| crystal | symmetry | case | method | result | measured |
|---|---|---|---|---|---|
| CdTe$_{3}$Zn$_{2}$ | P3m1 | - | MACE-MPA-0 (machine-learned potential) | arithmetic mean of the Voigt and Reuss shear moduli 16.40 GPa; aggregate Young's modulus Y (VRH) 43.40 GPa; C11 66.57 GPa; C12 29.23 GPa; C13 24.90 GPa; C33 76.99 GPa | - |
| demicheleite-(Br) (BiSBr) | Pnma | +1.2% biaxial strain in the (010) plane | PET-MAD-S 1.6+D3(BJ) (machine-learned potential) | average volume per atom 28.0 Å³ per atom | unstrained BiSBr (Pnma): volume = 26.00 Å³/atom (diffraction) |
| NbO | Pm-3m | +1.5% uniaxial strain along [111] | r²SCAN | average volume per atom 12.6 Å³ per atom | unstrained NbO (Pm-3m): volume = 12.44 Å³/atom (diffraction) |
| wurtzite LiBr | P63mc | at 3 GPa | r²SCAN | electron band mass 0.40 m₀ | - |